Simulation summary

According to GW (G0W0@PBE), alpha-LiAlO₂ (at 1.5 GPa) has a calculated smallest direct gap of 9.453 eV.
At the DFT-LDA level, BN [Fmm2] (+1% biaxial strain in the (010) plane, other dimensions held) shows an energy relative to the unstrained cell of 6.019 meV/atom and a mean in-plane stress, positive in tension of 10.72 GPa.
At the PET-OMAD-S (machine-learned potential) level, Ti₂InC MAX phase (at 2.5 GPa) shows a volume of 14.4 Å³/atom.
According to DFT (PBEsol), PdCuSnSb [P3m1] has a resistivity at 300 K of 10.7 μΩ cm.
At the DFT-LDA level, CdZnSe2 [R3m] shows a volume of 24.2 Å³/atom.
At the PET-OMAD-S (machine-learned potential) level, Ta₂RuCu [P4mm] (remark: without LO-TO splitting) shows a highest zone-center phonon of 216 cm-1.
At the DFT (PBE) level, SbBN₂ [P-4m2] (remark: doubtful: it relaxed to a cell whose proportions differ from the given one's by over 8%) shows a volume of 10.9 Å³/atom.
According to PET-MAD-S 1.6 (machine-learned potential), TiHfCN [P3m1] has a formation energy of -1.36 eV/atom.
According to PET-OMat-S (machine-learned potential), TiRu₂Ta [P4/mmm] has an elastic constant C44 of 82.20 GPa, a Poisson's ratio (Hill average) of 0.359, a longitudinal speed of sound in a polycrystal of 5.234 km/s, a transverse speed of sound in a polycrystal of 2.455 km/s and an elastic Debye temperature of 331.3 K.
According to DFT (PBE), CsCl-type ZrRu has a volume of 17.5 Å³/atom. When it is measured, the volume is 17.16 Å³/atom (diffraction).
According to DFT (PBEsol), GaAl₂P₃ [P3m1] has a lowest optical phonon at the zone centre (negative if imaginary) of 78.49 cm⁻¹, a mean lattice thermal conductivity at 300 K of 44.68 W/(m K), a lattice thermal conductivity across the c axis at 300 K of 50.58 W/(m K), a lattice thermal conductivity along the c axis at 300 K of 32.87 W/(m K) and a mean lattice thermal conductivity at 300 K with a single isotope of each element of 45.70 W/(m K).
According to PET-MAD-S 1.6 (machine-learned potential), C [Fd-3m] (ε_biax = +2% in the (001) plane) has a mean lattice thermal conductivity at 300 K of 1915 W/(m K), a lattice thermal conductivity across the c axis at 300 K of 1937 W/(m K), a lattice thermal conductivity along the c axis at 300 K of 1872 W/(m K) and a mean lattice thermal conductivity at 300 K with a single isotope of each element of 2681 W/(m K). Experimentally, unstrained C (Fd-3m) has a thermal conductivity of 2400 W/(m K) (single crystal, 295 K). Experimentally, unstrained C (diamond, Fd-3m) has a thermal conductivity of 2000 W/(m K) and a thermal conductivity of 2000 W/(m K) (293 K).
According to HSE06 hybrid DFT, PbAg₂S₂ [P-3m1] (cell parameters taken from BaAg₂S₂) (remark: doubtful: the step to a band edge, which was taken from another method's bands, may not hold here) has a calculated smallest direct gap of 1.112 eV.
According to DFT (PBEsol), CsAu [Pm-3m] (ε_biax = +1.6% in the (110) plane) has a calculated smallest direct gap of 1.323 eV.
At the DFT (PBEsol) level, Cs₂SnI₆ double perovskite shows a volume of 42.9 Å³/atom. In the lab, it shows a volume of 43.67 Å³/atom (293 K, diffraction).
According to DFT (PBE), CaCu₂Si₂ [I4/mmm] has a density of states within about 0.2 eV of the Fermi level of 0.296 states/eV per atom.
At the DFT (PBEsol) level, AgPN₂ [I-42d] shows a static dielectric constant of 11.6.
At the MACE-MPA-0 (machine-learned potential) level, gamma-TiAl [P4/mmm] (at 15 GPa) shows a volume of 14.7 Å³/atom.
According to DFT (PBEsol), TiTaCN [P4/mmm] has an elastic constant C13 of 115.2 GPa, an elastic constant C33 of 723.6 GPa, an elastic constant C44 of 170.5 GPa, a Poisson's ratio (Hill average) of 0.231, a longitudinal speed of sound in a polycrystal of 7.615 km/s and a transverse speed of sound in a polycrystal of 4.504 km/s.
At the DFT (PBEsol) level, AgSn [P-3m1] shows a lowest optical phonon at the zone centre (negative if imaginary) of 21.30 cm⁻¹.
According to vdW-DF2, Hf2AlNbN4 [I-4m2] (remark: doubtful: it includes the strain energy of another functional's geometry) has a formation energy of -1.44 eV/atom.
According to DFT (PBE), Li₃As [P6₃/mmc] has a volume of 16.1 Å³/atom. In experiments on it, the volume is 16.27 Å³/atom (diffraction).
According to PBE0, GaAl2NP2 [P3m1] (-2.25% biaxial strain in the (0001) plane, other dimensions held) has a calculated band gap of 1.57 eV.
According to DFT (PBEsol), HfTaN₂ [P-3m1] (remark: doubtful) has a resistivity at 300 K of 22.6 μΩ cm.
According to DFT (PBEsol), Cu3Au-type PtCu₃ (at 4.5 GPa) has a bulk modulus of 219 GPa.
According to DFT (PBEsol), lime (CaO) (at 5 GPa) has a lattice constant a of 4.706 Å, a density of 3.574 g/cm³, a mean distance to the nearest neighbour of 2.353 Å, a shortest distance from O to its first shell of neighbours of 2.353 Å, a longest distance from O to its first shell of neighbours of 2.353 Å and a change in volume of -3.870 %. Experimentally, CaO (Fm-3m) at ambient pressure has a density of 3.3 g/cm³ (298 K). Experimentally, CaO (cF8, Fm-3m) at ambient pressure has a = 4.8 Å.
At the DFT (PBEsol) level, RbAg₃Cl₄ [Pm-3m] shows a formation energy of -0.68 eV/atom.
According to mBJ, antifluorite Li₂Te [Fm-3m] has an electron effective mass of 0.39 m_e.
According to DFT-LDA, zinc blende AlAs [F-43m] (at 4 GPa) has an electron effective mass of 0.30 m_e. Experimentally, AlAs (zinc blende, F-43m) at ambient pressure has an electron mass of 0.71 m_e (density-of-states).
At the DFT (PBEsol) level, B1 BaSe shows a lattice constant a of 6.550 Å, a density of 5.112 g/cm³, a mean distance to the nearest neighbour of 3.275 Å and a mean distance from Se to its 6 nearest neighbours of 3.275 Å. Experimentally, BaSe (Fm-3m) has a = 6.59 Å (rock salt) and a density of 5.02 g/cm³ (cubic, 298 K).
At the Stillinger-Weber (force field) level, CdHgSe2 [P-4m2] shows a volume of 27.9 Å³/atom.
At the DFT (PBEsol) level, Ga2AlP3 [I-4m2] shows a density of 3.551 g/cm³, a mean distance to the nearest neighbour of 2.358 Å, a lattice constant a of 3.853 Å, a lattice constant c of 16.34 Å and a mean distance from the Ga site to its 4 nearest neighbours of 2.357 Å.